AuCu12Pt3 (P4/mmm, No. 123)
functional: r2SCAN meta-GGA
unscreened plasma energy of free electrons: 6.27 eV
least unscreened plasma energy over polarisations: 6.13 eV
plasmonic quality −ε1/ε2 at 633 nm: 0.70
sunlight absorbed by an opaque piece: 31 %
daylight through a 10 nm film: 27 %
width of hyperbolic range: 0.00 eV

beta-B6O
functional: r2SCAN meta-GGA
elastic constant (C11): 615 GPa
elastic constant (C12): 75.5 GPa
elastic constant (C13): 89.6 GPa
elastic constant (C22): 467 GPa
elastic constant (C23): 66.6 GPa
elastic constant (C33): 593 GPa

K2O7S2 (C2/c, No. 15)
functional: r2SCAN meta-GGA
volume: 15 Å³/atom
experimental value: volume = 14.95 Å³/atom (diffraction)

CuF4Hg (I4/mcm, No. 140)
functional: r²SCAN+U
calculated least direct gap: 2.60 eV
calculated band gap with spin-orbit coupling: 2.41 eV

Co4PdZr (F-43m, No. 216)
functional: r2SCAN meta-GGA
permittivity at 633 nm (ε1): -5.3
permittivity at 633 nm (ε2): 22

PbGa2Br8 (C2/m)
functional: r²SCAN+rVV10
electron mass (at 3° from the normal to the bc plane): 0.51 m_e
electron mass (along b): 0.79 m_e
electron mass (at 3° from c): 2.3 m_e

ordered YMg0.2Zn0.8 (P4/mmm, No. 123)
functional: r2SCAN meta-GGA
unscreened plasma energy of free electrons: 3.16 eV
least unscreened plasma energy over polarisations: 2.77 eV
lowest plasmon: 12.49 eV
sunlight absorbed by an opaque piece: 46 %
daylight through a 10 nm film: 26 %
width of hyperbolic range: 0.00 eV

Al2MoO10Se2 (Pnma, No. 62)
functional: r2SCAN meta-GGA
electron density of states mass: 14 m_e
effective density of conduction states at 300 K: 1.3e+21 per cm³
distance to the next conduction band: 0.00 eV
hole mass: 3.9 m_e
hole density of states mass: 3.8 m_e
effective density of valence states at 300 K: 1.9e+20 per cm³

AlGdPd (Pnma, No. 62)
functional: r2SCAN meta-GGA
volume: 20 Å³/atom

TaTe3V (C2/m, No. 12)
functional: r²SCAN+rVV10
energy of formation: -0.4 eV/atom

B3H2Na3O7 (Pnma, No. 62)
functional: r2SCAN meta-GGA
energy above hull: 0.0 meV/atom
cohesive energy: 5.27 eV/atom
density: 2.38 g/cm³

CoNi2Sc3 (P4/mmm, No. 123)
functional: r2SCAN meta-GGA
elastic constant (C11): 190 GPa
elastic constant (C12): 79.0 GPa
elastic constant (C13): 66.9 GPa
elastic constant (C33): 190 GPa
elastic constant (C44): 53.8 GPa
elastic constant (C66): 59.4 GPa